Computed values

With r²SCAN, we obtain for Mn4FeGa [C2/m] a maximum atomic magnetic moment μ_max of 3.42 Bohr magnetons, a volume magnetization μ0M of 0.00 T, a Fermi-level spin polarization magnitude of 0.00 % and an E(lowest non-FM order) − E(FM) of -171 meV per magnetic atom.
Calculations on Mn5Ni8Ge3 [Pm-3m] with r²SCAN (remark: the magnetic order is undecided) yield a maximum atomic magnetic moment μ_max of 3.84 Bohr magnetons, a volume magnetization μ0M of 1.39 T, a Fermi-level spin polarization magnitude of 44 % and an E(lowest non-FM order) − E(FM) of 3 meV per magnetic atom.
With GGA-PBEsol, we obtain for FeCoSi2 [P21] a maximum atomic magnetic moment μ_max of 0.65 Bohr magnetons, a volume magnetization μ0M of 0.27 T, a Fermi-level spin polarization magnitude of 41 % and an E(lowest non-FM order) − E(FM) of 15 meV per magnetic atom.
With r2SCAN+rVV10, we obtain for Mn6AlGe [C2/m] a maximum atomic magnetic moment μ_max of 3.54 Bohr magnetons, a volume magnetization μ0M of 0.35 T and a Fermi-level spin polarization magnitude of 78 %.
Calculations on Dy3CoO6 [Cmc21] with r²SCAN (remark: 4f moments left out) yield a maximum atomic magnetic moment μ_max of 2.70 Bohr magnetons, a volume magnetization μ0M of 0.35 T and an E(lowest non-FM order) − E(FM) of 1 meV per magnetic atom.
With r²SCAN, we obtain for Y15WPt16P16 [Fmm2] a maximum atomic magnetic moment μ_max of 1.05 Bohr magnetons and a volume magnetization μ0M of 0.04 T.
Calculations on FeCrTeO6 [P42nm] with r2SCAN+U yield a maximum atomic magnetic moment μ_max of 4.01 Bohr magnetons, a volume magnetization μ0M of 0.24 T and an E(lowest non-FM order) − E(FM) of -44 meV per magnetic atom.
Calculations on Gd3Y3Fe23 [R3m] with r²SCAN yield a maximum atomic magnetic moment μ_max of 7.48 Bohr magnetons, a volume magnetization μ0M of 0.83 T, a Fermi-level spin polarization magnitude of 13 % and an E(lowest non-FM order) − E(FM) of -63 meV per magnetic atom. In the lab, Gd3Y3Fe23 (Th6Mn23 type, Fm-3m) shows a saturation moment per atom of 0.876 μB (powder, 4.2 K, Faraday magnetometry).
With r²SCAN, we obtain for CeNi2As2 [P4/nmm] a maximum atomic magnetic moment μ_max of 0.87 Bohr magnetons, a volume magnetization μ0M of 0.00 T, a Fermi-level spin polarization magnitude of 0.00 % and an E(lowest non-FM order) − E(FM) of -5 meV per magnetic atom.
Calculations on ScZr [P-6m2] with r²SCAN yield a maximum atomic magnetic moment μ_max of 0.14 Bohr magnetons, a volume magnetization μ0M of 0.07 T, a Fermi-level spin polarization magnitude of 3 % and an E(lowest non-FM order) − E(FM) of 4 meV per magnetic atom.
Calculations on Li3WO4 [P2/c] with r²SCAN (remark: the magnetic order is undecided) yield a maximum atomic magnetic moment μ_max of 0.34 Bohr magnetons, a volume magnetization μ0M of 0.00 T and an E(lowest non-FM order) − E(FM) of -5 meV per magnetic atom.
Calculations on wolframite-type NiMoO4 with r²SCAN yield a maximum atomic magnetic moment μ_max of 1.60 Bohr magnetons, a volume magnetization μ0M of 0.00 T and an E(lowest non-FM order) − E(FM) of -21.8 meV per magnetic atom. Experimentally, NiMoO4 (C2/m) has an ordered moment of 1.62 μB (for Ni, 1.5 K, neutron powder diffraction).
Calculations on Zr2Co2In [P4/mbm] with r²SCAN yield a maximum atomic magnetic moment μ_max of 1.40 Bohr magnetons, a volume magnetization μ0M of 0.00 T, a Fermi-level spin polarization magnitude of 0.00 % and an E(lowest non-FM order) − E(FM) of -32 meV per magnetic atom.
Calculations on Li3V5O8 [R-3m] with r²SCAN yield a maximum atomic magnetic moment μ_max of 1.80 Bohr magnetons, a volume magnetization μ0M of 0.13 T and an E(lowest non-FM order) − E(FM) of -205 meV per magnetic atom.
With GGA-PBEsol, we obtain for Ba2V5O9 [P4/mmm] a maximum atomic magnetic moment μ_max of 0.06 Bohr magnetons, a volume magnetization μ0M of 0.00 T and a Fermi-level spin polarization magnitude of 2 %.
With r²SCAN, we obtain for Rb8Li8Mg7FeO16 [Cm] (remark: the magnetic order is undecided) a maximum atomic magnetic moment μ_max of 3.13 Bohr magnetons, a volume magnetization μ0M of 0.08 T and an E(lowest non-FM order) − E(FM) of -1 meV per magnetic atom.
Calculations on V3Cr4 [R3m] with r²SCAN yield a maximum atomic magnetic moment μ_max of 2.17 Bohr magnetons, a volume magnetization μ0M of 0.00 T, a Fermi-level spin polarization magnitude of 34 % and an E(lowest non-FM order) − E(FM) of -47 meV per magnetic atom.
Calculations on Pb16Ti15WO48 [I4mm] with r²SCAN (remark: the magnetic order is undecided) yield a maximum atomic magnetic moment μ_max of 0.20 Bohr magnetons, a volume magnetization μ0M of 0.01 T, a Fermi-level spin polarization magnitude of 31 % and an E(lowest non-FM order) − E(FM) of 0.0 meV per magnetic atom.
Calculations on Y5Os2O12 [C2/m] with r²SCAN yield a maximum atomic magnetic moment μ_max of 0.70 Bohr magnetons, a volume magnetization μ0M of 0.00 T and an E(lowest non-FM order) − E(FM) of -27 meV per magnetic atom.
Calculations on CoBe3 [I4/mmm] with r²SCAN (remark: the magnetic order is undecided) yield a maximum atomic magnetic moment μ_max of 1.00 Bohr magnetons, a volume magnetization μ0M of 0.16 T and a Fermi-level spin polarization magnitude of 4 %.
With r²SCAN, we obtain for MnZr2N3 [Immm] a maximum atomic magnetic moment μ_max of 2.07 Bohr magnetons, a volume magnetization μ0M of 0.00 T, a Fermi-level spin polarization magnitude of 0.00 % and an E(lowest non-FM order) − E(FM) of -24 meV per magnetic atom.
With r²SCAN, we obtain for NbBe8Sn3Si4As16 [I-4] (remark: the magnetic order is undecided) a maximum atomic magnetic moment μ_max of 0.61 Bohr magnetons, a volume magnetization μ0M of 0.02 T and an E(lowest non-FM order) − E(FM) of -2 meV per magnetic atom.
With r²SCAN, we obtain for MgNb3O8 [Cm] a maximum atomic magnetic moment μ_max of 0.17 Bohr magnetons, a volume magnetization μ0M of 0.00 T and an E(lowest non-FM order) − E(FM) of -21 meV per magnetic atom.
Calculations on 1T-CrSe2 with optB86b-vdW (remark: the magnetic order is undecided) yield a maximum atomic magnetic moment μ_max of 2.40 Bohr magnetons, a volume magnetization μ0M of 0.43 T, a Fermi-level spin polarization magnitude of 68 % and an E(lowest non-FM order) − E(FM) of 0.0 meV per magnetic atom.
With r²SCAN, we obtain for Fe3Ge [Fm-3m] a maximum atomic magnetic moment μ_max of 2.71 Bohr magnetons, a volume magnetization μ0M of 1.76 T, a Fermi-level spin polarization magnitude of 47 % and an E(lowest non-FM order) − E(FM) of 96 meV per magnetic atom. As measured, it has a saturation moment per atom of 1.323 μB (saturation magnetisation). As measured, Fe3Ge (Pm-3m) has an ordered moment of 2.2 μB (for Fe, by magnetisation measurements).
With r2SCAN+U, we obtain for TiF3 [C2/c] a maximum atomic magnetic moment μ_max of 0.72 Bohr magnetons, a volume magnetization μ0M of 0.21 T and an E(lowest non-FM order) − E(FM) of 3 meV per magnetic atom.
With r²SCAN, we obtain for Ni3CuO [Pm-3m] a maximum atomic magnetic moment μ_max of 0.36 Bohr magnetons, a volume magnetization μ0M of 0.00 T, a Fermi-level spin polarization magnitude of 0.00 % and an E(lowest non-FM order) − E(FM) of -6 meV per magnetic atom.
With r²SCAN, we obtain for CaZr3O [Cmcm] (remark: the magnetic order is undecided) a maximum atomic magnetic moment μ_max of 0.06 Bohr magnetons, a volume magnetization μ0M of 0.03 T and a Fermi-level spin polarization magnitude of 22 %.
With r²SCAN, we obtain for Li3UO4 [I4/mmm] a maximum atomic magnetic moment μ_max of 0.83 Bohr magnetons, a volume magnetization μ0M of 0.00 T and an E(lowest non-FM order) − E(FM) of -5 meV per magnetic atom.
Calculations on CrGe8As7Te20 [Cm] with r2SCAN+rVV10 (remark: the magnetic order is undecided) yield a maximum atomic magnetic moment μ_max of 3.21 Bohr magnetons, a volume magnetization μ0M of 0.04 T and an E(lowest non-FM order) − E(FM) of 0.0 meV per magnetic atom.
With r²SCAN, we obtain for Cu2ScO4 [C2/c] a maximum atomic magnetic moment μ_max of 0.56 Bohr magnetons, a volume magnetization μ0M of 0.00 T and an E(lowest non-FM order) − E(FM) of -7 meV per magnetic atom.
With r2SCAN+rVV10, we obtain for Na3Zn2O4 [Pnnm] (remark: the magnetic order is undecided) a maximum atomic magnetic moment μ_max of 0.20 Bohr magnetons, a volume magnetization μ0M of 0.00 T, a Fermi-level spin polarization magnitude of 0.00 % and an E(lowest non-FM order) − E(FM) of -2 meV per magnetic atom.